Calculated properties

wolframite-type indium tantalate, (010) facet, 11.6 Å slab; r2SCAN; surface formation energy 1.0 J/m^2
In3AlP2As2 (space group Cm), (010) surface, 6.2 Å film; PBEsol; theoretical direct gap E<sub>g</sub>,dir 0.608 eV
Cd<sub>5</sub>Zn<sub>3</sub>S<sub>4</sub>Se<sub>2</sub>Te<sub>2</sub> (space group Cm, monoclinic); Stillinger-Weber (force field); G<sub>VRH</sub> 33.03 GPa; modulus of elasticity (Hill average) 84.52 GPa; max. Γ phonon freq. (computed cell) 410.8 cm-1; ΔH<sub>mix</sub> relative to Cd<sub>4</sub>S<sub>2</sub>SeTe (Pm) and Zn<sub>4</sub>S<sub>2</sub>SeTe (Pm) 9.814 meV atom⁻¹; polycrystalline Poisson's ratio ν (Hill average) 0.279; polycrystalline P-wave velocity 4.535 km s⁻¹
PdF2 (space group Pa-3); r2SCAN (remark: doubtful: a missing or small moment may come from starting with too little spin, or none); near-Fermi-level density of states (DOS, window half-width ≈ 0.4 eV) 0.683 states/eV per atom
Ga<sub>2</sub>AlN<sub>3</sub> (gallium aluminum nitride) (space group Imm2, orthorhombic), (010) facet, 4.7 Å slab; PBEsol; theoretical band gap 1.3 eV; vs observed: Ga2AlN3 (alloy, P63mc): band gap 4.09 eV (film, photoluminescence peak)
rocksalt ytterbium monosulfide (space group Fm-3m, cubic), (001) facet, 8.5 Å slab; r2SCAN (remark: 4f levels left out); ionization potential 5.0 eV
BaCaZnN<sub>2</sub> (barium calcium zinc nitride) (space group Cmcm, orthorhombic); LDA; average electron effective mass 0.91 mₑ
lithium thiogallate (space group I-42d, tetragonal); PBE; harmonic average of the effective mass of holes over crystal directions 0.588 mₑ; G<sub>VRH</sub> 21.73 GPa; modulus of elasticity (Hill average) 56.21 GPa; elastic modulus C<sub>11</sub> 64.34 GPa; elastic modulus C<sub>12</sub> 29.74 GPa
WOS (space group Cmmm, orthorhombic), (100) facet, 6.9 Å slab; PW91 (remark: doubtful: it includes the strain energy of another functional's geometry); surface formation energy 0.7 J/m^2
monoclinic ZrO2 (space group P21/c), (010) surface, 5.2 Å film; LDA; mean distance to the closest neighbouring atom 1.965 Å; slab thickness d between the centres of the outermost atoms 4.142 Å; shortest interatomic contact 1.915 Å
CoNi<sub>2</sub>Si<sub>6</sub> (cobalt nickel silicide) (space group Immm, orthorhombic), (001) facet, 22.6 Å slab; AM05; theoretical band gap 0.0 eV
beta-Y2Si2O7 (space group C2/m), (110) surface, 5.4 Å film; PBE0@PBE; theoretical band gap 6.1 eV
MgScAlO4 (space group R3m), Sn substituting for Al, under +0.5% of biaxial strain in the (0001) plane (on the ordered crystal's own axes), 1 in 4; PBE0; theoretical maximum gap around the Fermi energy 3.409 eV; theoretical electronic gap between occupied and empty levels 0.000 eV
TiNiGe (titanium nickel germanide) (space group Pnma, orthorhombic), neutral hydrogen in an interstitial position, 24-atom supercell, elemental reference states; MACE-MPA-0 (machine-learned potential); formation energy 0.0 eV
cubic cesium tin iodide; optB88-vdW; V/N 50 Å^3/atom; vs observed: CsSnI3 (Pnma): volume 43.59 Å³/atom (300 K, diffraction)
WSTe (space group R3m, rhombohedral), 2D slab, 2L; HSE06@PBE (remark: doubtful); electron affinity χ 2.8 eV